[MVS] rhombohedral BaRhF6 (R-3m, #166): largest on-site spin moment = 0.669 μ_B
[rMGGAC] cubic YMn3Al4O12 (Im-3, #204) (remark: not the ground state): largest on-site spin moment = 3.833 μ_B
[DFT (r2SCAN)] rhombohedral RbRuF6 (R-3m, #166), (11-20)-oriented surface, 11.7 Å thick: largest on-site spin moment = 1.836 μ_B
[DFT (r2SCAN)] Gd3AlO6 (Cmc21): largest on-site spin moment = 6.920 μ_B
[DFT-PBEsol] tetragonal spinel GeCu2O4 (remark: doubtful: it relaxed to a cell whose proportions differ from the given one's by over 8%): largest on-site spin moment = 0.553 μ_B [measured: ordered moment = 0.89 μB (for Cu, 2 K, neutron powder diffraction)]
[DFT (LDA)] Mg2MnI6 (P-31m), sheet, 2 layers: largest on-site spin moment = 4.737 μ_B
[DFT-PBEsol] tetragonal ordered KNaS0.5Se0.5 (P4mm, #99), arsenic atom occupying a sulfur lattice site, 1 of 4 replaced (remark: doubtful: differences from other cells or methods may come from unequal k-meshes, smearings or other settings): largest on-site spin moment = 0.532 μ_B
[B3PW91] rhombohedral NbSb13Te21 (R3, #146): largest on-site spin moment = 1.424 μ_B